Crystal  Symmetry  Case  Functional  Remark  Result  expt.
rhombohedral BaSnS2  R-3m, rhombohedral  -  r²SCAN  doubtful: it includes the strain energy of another functional's geometry  ΔHf -1.3 eV per atom  -
hexagonal Pt6PbSi2  P-6, hexagonal  -  r²SCAN  -  ΔHf -0.4 eV per atom  -
trigonal ordered In0.5Ga0.5Se0.5Te0.5  P3m1, trigonal  -  PBE+D3(BJ)  -  hole effective mass (harmonic mean over directions) 0.120 mₑ  -
tetragonal Pb2SnTiO6  P4/mmm, tetragonal  -  PBE  -  calculated bandgap energy 1.8 eV  -
SnBi2Se4  -  two-dimensional structure  rev-vdW-DF2  -  mean distance to the closest neighbouring atom 2.880 angstrom; thickness d from the bottommost to the topmost atom 10.89 angstrom; lattice constant a 4.149 angstrom; average Bi-site bond length (6 nearest neighbors) 2.980 angstrom  -
monoclinic NiFe  C2/m, monoclinic  under biaxial strain of -0.75% in the (001) plane  PBEsol  -  volume 11 A^3/atom  unstrained NiFe (P4/mmm): volume 11.49 Å³/atom (diffraction)
tetragonal Fe3CoPdNi  P4mm, tetragonal  -  optB88-vdW  -  calculated bandgap energy 0.0 eV  -
orthorhombic ordered AlP0.25As0.75  Pmm2, orthorhombic  under biaxial strain of +1% in the (001) plane  PBEsol+D3(BJ)  doubtful  electron band mass 0.32 mₑ  -